First-principles data

[DFT-LDA] FeMoTi6 [Pm-3, cubic]: density of states within about 0.4 eV of the Fermi level = 1.709 states/eV per atom
[GGA-PBEsol] GaPdZr [P63/mmc, hexagonal]: volume = 16.6 Å³/atom
[HSE06+D3] ordered Si0.5Ge0.5SeS [P1, triclinic], SL with (m, n) = (1, 1): mean distance from Se to its 2 nearest neighbours = 2.312 Å
[r2SCAN+D4] SSb2Se2, two-dimensional (2D) nanosheet: formation energy = -0.25 eV/atom
[r²SCAN] ordered Ba0.5Sr0.5FeCoP2 [C222, orthorhombic], SL with (m, n) = (2, 2): formation energy = -0.81 eV/atom
[HSEsol] ordered Cs0.5K0.5BaSb [P-6m2, hexagonal], SL with (m, n) = (2, 2): elastic Debye temperature = 175.3 K
[HSE06+D3(BJ)] SnHgSe2, sheet: calculated band gap = 0.89 eV
[HSE06+D3] ClH2I3LuY [P3m1, trigonal], SL with (m, n) = (1, 1): mean electron effective mass = 0.85 m_e
[HSE06+D3(BJ)] ordered BiSeI0.5Cl0.5 [P3m1, trigonal], SL with (m, n) = (2, 2): formation energy = -0.66 eV/atom
[vdW-DF] antiperovskite InNTi3: calculated band gap = 0.00 eV
[HLE17] γ′-Co3Ta: calculated band gap = 0.00 eV
[GGA-PBEsol] Cu2GeSe3 (copper germanium selenide) [Cc, monoclinic]: lattice constant a = 6.758 Å, lattice constant b = 11.76 Å, lattice constant c = 6.807 Å, density = 5.679 g/cm³, mean distance to the nearest neighbour = 2.377 Å, β of the conventional cell = 109.3 °; vs experiment: a = 6.77, b = 11.862, c = 6.771 Å (single crystal, 293 K, single-crystal X-ray diffraction, on the paper's own axes); Cu2GeSe3 (tetragonal): density 5.57 g/cm³ (experimental, not X-ray)